Calculated properties

Q: What does DFT (PBEsol) give for orthorhombic Al3Ag3Ti2 (space group No. 47)?
A: The volume is 16.1 Å³ per atom.

Measurements on Gd3SbO3 (C2/m) find a volume of 19.30 Å³/atom (293 K, diffraction).
Q: What does DFT (PBEsol) give for monoclinic Gd3SbO3 (space group No. 12) (remark: not the ground state)?
A: The volume is 18.8 Å³ per atom.

Q: What does MS-B86bl give for Fe3Al (space group Fm-3m)?
A: The volume is 11.8 Å³ per atom.

Q: What does r2SCAN meta-GGA give for tetragonal BiPd12Mn2Sb (space group No. 139) ((101)-layered antiferromagnetic order)?
A: The volume is 15.9 Å³ per atom.

Q: What does HSE06 hybrid DFT give for rhombohedral NaBrF2 (space group No. 166) (at p = 5 GPa)?
A: The volume is 16.1 Å³ per atom.

Experiment gives unstrained Mn4N (Pm-3m) a volume of 11.57 Å³/atom (diffraction).
Q: What does DFT (PBEsol) give for Mn4N (space group Pm-3m) (-0.8% uniaxial strain along [111]) (remark: doubtful)?
A: The volume is 10.0 Å³ per atom.

Task: estimate the PET-OMat-S (machine-learned potential) result for rhombohedral Zn2BaSi (space group No. 160).
Answer: volume 24.7 Å³ per atom

Task: estimate the MEAM (force field) result for Mo3Pt5 (space group Cmmm) (remark: doubtful: it relaxed to a cell whose proportions differ from the given one's by over 8%).
Answer: volume 14.8 Å³ per atom

Task: estimate the r2SCAN+D3(BJ) result for hexagonal MoClI3 (space group No. 186).
Answer: volume 41.2 Å³ per atom

Task: estimate the HSE06+D3 result for tetragonal SrSb4O6Br2 (space group No. 139) (-0.75% isotropic strain within the (001) plane).
Answer: volume 17.9 Å³ per atom

Q: What does r2SCAN meta-GGA give for monoclinic SnGa3Ag2 (space group No. 12)?
A: The volume is 19.1 Å³ per atom.

Task: estimate the optPBE-vdW result for monoclinic TiSb3P (space group No. 6) ([010] axis strained uniaxially by +2%).
Answer: volume 25.3 Å³ per atom

Task: estimate the r2SCAN meta-GGA result for Ge2C (space group C2221).
Answer: volume 14.3 Å³ per atom

Task: estimate the r2SCAN+rVV10 result for rhombohedral Si9C7 (space group No. 160) (at p = 0.5 GPa).
Answer: volume 11.4 Å³ per atom

In the lab, CoSi2 (Fm-3m) shows a volume of 12.87 Å³/atom (diffraction).
Task: estimate the DFT (PBEsol) result for fluorite-type CoSi2 (space group Fm-3m).
Answer: volume 12.5 Å³ per atom

Task: estimate the DFT (PBEsol) result for monoclinic NbLuSe4 (space group No. 15).
Answer: volume 23.2 Å³ per atom